First-principles data

Calculations on ordered Cs1.5K0.5PbO3 (space group Pm, #6) with HSE03 yield a calculated bandgap of 2.62 eV.
With HSE06, we obtain for the half-Heusler YAuSn (1 1 0) surface (t_film = 7.0 Å) a calculated bandgap of 0.00 eV.
Calculations on NbW3O8 (space group C222, #21) with LDA yield a calculated bandgap of 0.00 eV.
With revPBE, we obtain for beta-Sn (space group I41/amd) a calculated bandgap of 0.00 eV. As measured, it has a band gap of 0 eV (a metal, no gap).
With revPBE, we obtain for the InGaAlAs3 (11-20) surface (space group P3m1, #156) (t_film = 10.3 Å) a calculated bandgap of 1.03 eV.
With rev-vdW-DF2, we obtain for a 2D sheet of 3R-NbSe2 (space group R3m, #160) (4-layer slab) a calculated bandgap of 0.00 eV. In the lab, bulk NbSe2 (P63/mmc) shows a band gap of 0 eV (a metal, no gap).
Calculations on the (110) surface of Pb5Se4Te (space group C2/m) (8.2 Å film) with PBE yield a calculated bandgap of 0.98 eV.
Calculations on a (010)-cut slab of ordered Hf0.5Zr0.5O2 (t_film ≈ 7 Å, surface ∥ parent {100}_tet, S replacing the outermost O) with HSE06 yield a calculated bandgap of 0.00 eV.
Calculations on the (10-10) surface of cinnabar HgTe (space group P3121) (14.9 Å film) with HSE06@PBE yield a calculated bandgap of 1.40 eV. When bulk HgTe (F-43m) is measured, the band gap is 0.0 eV (300 K).
With LDA, we obtain for a sheet of ReAg2Cl6 (space group R-3) (1 layer) a calculated bandgap of 0.38 eV.
With LDA, we obtain for Mg3Se2S (space group Cmc2_1, #36) a calculated bandgap of 2.77 eV.
With rSCAN, we obtain for IrCoNi2Si4 (space group Pm, #6) a calculated bandgap of 0.00 eV.
Calculations on a 2D sheet of ordered Ba0.5Sr0.5FI with PBE yield a calculated bandgap of 4.39 eV.
Calculations on the MgFeF4 (1 0 0) surface (space group Cmmm, #65) (t_film = 6.7 Å) with HSEsol yield a calculated bandgap of 3.59 eV.
With r2SCAN+rVV10, we obtain for the ZrNbN2 (11-20) surface (space group P-6m2, #187) (t_film = 7.7 Å) a calculated bandgap of 0.00 eV.
Calculations on the NbIrGe (0 1 0) surface (space group Pnma, #62) (t_film = 7.8 Å) with PBE yield a calculated bandgap of 0.00 eV.